First-principles data

At the revPBE level, ScS [Fm-3m] (on the lattice of YS) shows a D(E) averaged from about 0.2 eV below to about 0.2 eV above EF of 0.663 states/eV per atom and a Fermi-surface average of vF of 6.104 10⁵ m/s.
According to r²SCAN, Ti2WZrSi4 [I-4m2, no. 119] has a D(E) averaged from about 0.2 eV below to about 0.2 eV above EF of 0.524 states/eV per atom.
At the vdW-DF2 level, NbW3 [P4/mmm] shows a D(E) averaged from about 0.2 eV below to about 0.2 eV above EF of 0.417 states/eV per atom and a Fermi-surface average of vF of 7.382 10⁵ m/s.
At the PBEsol level, β-La shows a D(E) averaged from about 0.2 eV below to about 0.2 eV above EF of 1.780 states/eV per atom, a Fermi-surface average of vF of 4.663 10⁵ m/s, an intraband plasma frequency ωp (isotropic average) of 6.127 eV and a (ρλ)_avg over directions of 6.798 10⁻¹⁶ Ω m².
At the PBEsol level, body-centered cubic W (+1% biaxial strain in the (111) plane) shows a D(E) averaged from about 0.2 eV below to about 0.2 eV above EF of 0.455 states/eV per atom, a Fermi-surface average of vF of 8.066 10⁵ m/s, an intraband plasma frequency ωp (isotropic average) of 7.660 eV, an intraband plasma frequency ωp (E ∥ ab) of 7.615 eV, a c-axis Drude plasma frequency of 7.749 eV and a (ρλ)_avg over directions of 8.205 10⁻¹⁶ Ω m². In the lab, W (Im-3m) shows a product of resistivity and mean free path of 10.1 10⁻¹⁶ Ω m² (film, by Fuchs' model, Fuchs-Sondheimer fit of resistivity against thickness). In the lab, unstrained W (Im-3m) shows a plasma energy of 6.4 eV, a plasma energy of 7 eV (infrared surface-wave interferometry) and a plasma energy of 6.41 eV (Drude fit by eye to infrared optical constants).
According to r²SCAN, hexagonal close-packed Y has a D(E) averaged from about 0.2 eV below to about 0.2 eV above EF of 1.864 states/eV per atom.
According to RPBE, TiTaC2 [P4/mmm] has a D(E) averaged from about 0.2 eV below to about 0.2 eV above EF of 0.292 states/eV per atom and a Fermi-surface average of vF of 7.056 10⁵ m/s.
According to PBE, ZrHf2C3 [P-3m1, no. 164] (on the lattice of Hf2TiC3) has a D(E) averaged from about 0.2 eV below to about 0.2 eV above EF of 0.138 states/eV per atom.
According to PBEsol, Mo3Ta [Pm-3m, no. 221] has a D(E) averaged from about 0.2 eV below to about 0.2 eV above EF of 1.521 states/eV per atom and a Fermi-surface average of vF of 3.485 10⁵ m/s.
According to PBEsol, Al3NiCoRu [P4mm, no. 99] (on the lattice of RuIrNiAl3) has a D(E) averaged from about 0.2 eV below to about 0.2 eV above EF of 0.424 states/eV per atom.
At the PBEsol level, InNb2C MAX phase shows a D(E) averaged from about 0.2 eV below to about 0.2 eV above EF of 0.439 states/eV per atom.
At the r²SCAN level, blue gold (In2Au) (at 2 GPa) shows a D(E) averaged from about 0.2 eV below to about 0.2 eV above EF of 0.319 states/eV per atom, a Fermi-surface average of vF of 12.24 10⁵ m/s, an intraband plasma frequency ωp (isotropic average) of 7.700 eV and a (ρλ)_avg over directions of 10.90 10⁻¹⁶ Ω m².